Calculated properties

r2SCAN+rVV10 run on In2SiTe5 [C2] finished: magnetic moment = 0.00 μB per atom
PBEsol+DMFT at 600 K with a fixed double counting run on Co2TaAl [Fm-3m], double counting: fixed, bands: pbesol, kelvin: 600 finished: magnetic ions' share of the states at the poorer edge of the gap by DMFT, taken as 0 if there is no gap or a wide band sets it = 0.00 %
r2SCAN meta-GGA run on BaAl2I8 [P-4n2] finished: volume = 53.5 Å³ per atom
r2SCAN meta-GGA run on NbVAsP [P2_1/m] finished: magnetic moment = 0.00 μB per atom
r2SCAN meta-GGA run on TcAg2Zn [P-3m1] (remark: the magnetic order is undecided) finished: largest atomic moment = 1.02 μB, magnetisation = 0.00 T, size of the spin polarisation at Fermi level = 0.00 %, lead of parallel spins over the best other order = -1 meV per magnetic atom
r2SCAN meta-GGA run on Mg2HfZrO6(10-17) surface [R3] finished: surface energy = 1.17 J/m²
r2SCAN meta-GGA run on La2Si3 [Fmmm] finished: density = 4.74 g/cm³, cohesive energy = 5.13 eV/atom, states at Fermi level = 0.318 per eV per atom
GGA-PBEsol run on La2BeGeSiB(10-13) surface [P6_3mc] finished: surface energy = 1.38 J/m²
r2SCAN meta-GGA run on Zr2Nb6Fe11 [P-6m2] finished: magnetic moment = 1.15 μB per atom
r2SCAN meta-GGA run on VMnC [Pna2_1] finished: bulk modulus = 167 GPa
r2SCAN meta-GGA run on Cs4AgAu3(111) surface [Im-3m] finished: surface energy = 0.22 J/m²
r2SCAN+rVV10 run on Ag11Au5Te8 [C2] finished: formation energy = -0.06 eV per atom
r2SCAN meta-GGA run on magnesium arsenide (Mg3As2) [P4_2/nmc] finished: formation energy = -0.74 eV per atom; vs experimental value: Mg3As2 (phase not stated): formation enthalpy -440 kJ/mol (298 K, Knudsen effusion mass spectrometry)
r2SCAN meta-GGA run on Zr2MnRu [Fm-3m] finished: shear modulus = 46 GPa, Young's modulus = 121 GPa
r2SCAN meta-GGA run on Ag3GaSiO5 [P-1] finished: volume = 13.7 Å³ per atom
r2SCAN meta-GGA run on K2Nb3SbO11 [C2/c] finished: density = 5.13 g/cm³, energy above competing phases = -17 meV/atom, cohesive energy = 5.78 eV/atom
r2SCAN meta-GGA run on Cs2NiO3 [Cmcm] finished: volume = 19.2 Å³ per atom
HSE06 hybrid DFT run on Ba2Sr2BiSbTe [P2_12_12_1] finished: calculated least direct gap = 1.73 eV
r2SCAN+rVV10 run on MoTcBr7 [P-1] finished: density = 4.41 g/cm³, energy above competing phases = 34 meV/atom, cohesive energy = 3.18 eV/atom
r2SCAN meta-GGA run on Ni5Pt7 [P4/mmm], (001) surface finished: surface energy = 2.08 J/m²
GGA-PBEsol run on Au5Ge3F [P1] finished: density = 12.08 g/cm³, states at Fermi level = 0.29 per eV per atom
r2SCAN meta-GGA run on Lu2Fe3Ru [P6_3/mmc] finished: density = 10.60 g/cm³, energy above competing phases = 44 meV/atom, cohesive energy = 5.01 eV/atom, states at Fermi level = 0.71 per eV per atom
r2SCAN meta-GGA run on Cu2NiIn [P4mm] finished: density = 9.29 g/cm³, energy above competing phases = 134 meV/atom, cohesive energy = 3.69 eV/atom, states at Fermi level = 0.45 per eV per atom
r2SCAN meta-GGA run on TiB4 [P6_3/mmc] finished: shear modulus = 175 GPa, Young's modulus = 417 GPa
r2SCAN meta-GGA run on PtZrO4 [P2_1/c] finished: formation energy = -1.98 eV per atom
r2SCAN+U run on AuV3O6 [P2_1] finished: formation energy = -2.10 eV per atom
r2SCAN meta-GGA run on TiWC2 [P6_3/mmc] finished: magnetic moment = 0.00 μB per atom
r2SCAN meta-GGA run on MgScAlHfO6 [R3] finished: shear modulus = 98 GPa, Young's modulus = 249 GPa
r2SCAN meta-GGA run on scheelite-type YAsO4 [I41/a] finished: volume = 11.7 Å³ per atom; vs experimental value: YAsO4 (I41/amd): volume 12.40 Å³/atom (diffraction)
r2SCAN+rVV10 run on ZnIn2SnO6 [R3] finished: density = 7.11 g/cm³, energy above competing phases = 32 meV/atom, cohesive energy = 4.59 eV/atom
r2SCAN meta-GGA run on Na3Nb2Se6 [P-31m] finished: strongest hopping in the frontier d bands = 0.235 eV, spread of the frontier d orbitals' levels = 0.11 eV, width W of the frontier d bands = 1.29 eV, dimensions in which the strong hoppings join the ions = 2
HSE06+D3 run on Hg2Ru2O7 pyrochlore finished: magnetic moment = 0.00 μB per atom